PBE gives MoMnZnAl₉ intermetallic in P6̄m2 a magnetic moment of 0.1 μB/atom.

PBE+U predicts that RbCdCoF6 in Imma has a magnetic moment of 0.0 μB/atom.

HSE03 gives the indium manganese lead telluride In₂MnPbTe₄ in I4̄2m a magnetic moment of 0.0 μB/atom.

LDA (VWN) gives MnFe₂Co intermetallic in C2/m (-3.6% strain applied along the [100] axis) a magnetic moment of 1.9 μB/atom.

PBEsol gives a nanosheet of TiPSe₃ (in the unit cell of TiPS₃) (remark: doubtful) a magnetic moment of 0.1 μB/atom.

PBE+U predicts that MnSb₂F₈ in P2₁/c has a magnetic moment of 0.5 μB/atom.

PBEsol predicts that ordered Cd₀.₅Zn₀.₅MnS₂ in Pm (remark: not the ground state) has a magnetic moment of 1.2 μB/atom.

rSCAN gives IrCoAl₂ intermetallic in P4/mmm a magnetic moment of 0.1 μB/atom.

r2SCAN gives O'3-sodium nickel oxide ((001) biaxial strain, ε∥ = -3.6%, ε⊥ = 0) a magnetic moment of 0.2 μB/atom.

r2SCAN+rVV10 predicts that a nanosheet of MnC₂N₂S₂ has a magnetic moment of 0.1 μB/atom.

revPBE gives the niobium tungsten vanadium oxide NbWV₂O₈ in P2/m (+2% strain along [100], no Poisson relaxation) a magnetic moment of 0.3 μB/atom.

PBEsol predicts that MnSbO3 in R3m (-2% biaxial strain in the (0001) plane) has a magnetic moment of 0.8 μB/atom.

LDA predicts that Cr₂OSeI₂ in Pmm2 has a magnetic moment of 1.0 μB/atom.

LAK predicts that CuF2 in P42/mnm has a magnetic moment of 0.3 μB/atom.

r2SCAN predicts that the cesium iron tungsten oxide CsFeW₂O₈ in P3̄c1 has a magnetic moment of 0.4 μB/atom.

PBEsol gives the lanthanum cobalt oxide La₂CoO₄ in I4/mmm ((001) biaxial strain, ε∥ = +2.4%, ε⊥ = 0) a magnetic moment of 0.3 μB/atom.

PBE+U predicts that the lanthanum iron oxide La₈Fe₄O₁₇ in C2 has a magnetic moment of 0.1 μB/atom.

r2SCAN gives TiPS₃ in R3̄ a magnetic moment of 0.2 μB/atom.

mBJ predicts that VO in R-3m (+1% uniaxial strain along [0001], other dimensions held) has a magnetic moment of 0.0 μB/atom.

PBEsol predicts that B2 CoFe in Pm-3m has a magnetic moment of 2.3 μB/atom. Experiment gives CoFe (Pm-3m) a saturation moment per atom of 2.42 μB (magnetization).

r2SCAN predicts that the mercury manganese hafnium fluoride HgMnHfF₇ in Cmcm has a magnetic moment of 0.5 μB/atom.

r2SCAN gives CdMnSeTe in Cm (-1.5% strain applied along the [100] axis) a magnetic moment of 0.0 μB/atom.

PBE predicts that a nanosheet of vanadium niobium sulfide VNbS₄ (uniaxial Δa/a0 = -1%, with a the shortest lattice vector) has a magnetic moment of 0.3 μB/atom.

PBE predicts that Fe2RuPd in Pmmm has a magnetic moment of 1.2 μB/atom.